Na6NiSi2 (space group P-3m1) by r2SCAN -> mean atomic volume 30 Å³/atom
YAgO₂ (space group P6₃/mmc) by r2SCAN -> mean atomic volume 16 Å³/atom
DyBiO₂Cl₂ (space group P4mm) by HSE06 -> mean atomic volume 18 Å³/atom
B33 ZrNi (space group Cmcm) by PBEsol -> mean atomic volume 16 Å³/atom; vs experiment: volume 16.65 Å³/atom (diffraction)
GeMoSe₄ (space group P3̄m1) by vdW-DF-cx -> mean atomic volume 21 Å³/atom
wurtzite InN (space group P63mc) by HSE06 -> mean atomic volume 15 Å³/atom; vs experiment: volume 15.39 Å³/atom (diffraction)
Ag₃AuGa₄Te₈ (space group P222₁) by r2SCAN+rVV10 -> mean atomic volume 30 Å³/atom
CsBa2GaTe4 (space group Pnma) by r2SCAN+rVV10 -> mean atomic volume 39 Å³/atom
rutile MnF2 (space group P42/mnm) by r2SCAN -> mean atomic volume 13 Å³/atom; vs experiment: volume 13.10 Å³/atom (diffraction)
HfBeGe (space group P6₃/mmc) by r2SCAN -> mean atomic volume 15 Å³/atom
Tl₂HgS₂ (space group I4/mmm) by r2SCAN+rVV10 -> mean atomic volume 30 Å³/atom
Lu₂I₅Cl (space group F222) by r2SCAN -> mean atomic volume 54 Å³/atom
Cs2GeICl3 (space group Pnma) by r2SCAN -> mean atomic volume 39 Å³/atom
ZnTiMoO6 (space group R3) by r2SCANh -> mean atomic volume 11 Å³/atom
Os₂VSi (space group Fm3̄m) by r2SCAN -> mean atomic volume 13 Å³/atom
InTaO₃ (space group R3̄) by r2SCAN -> mean atomic volume 18 Å³/atom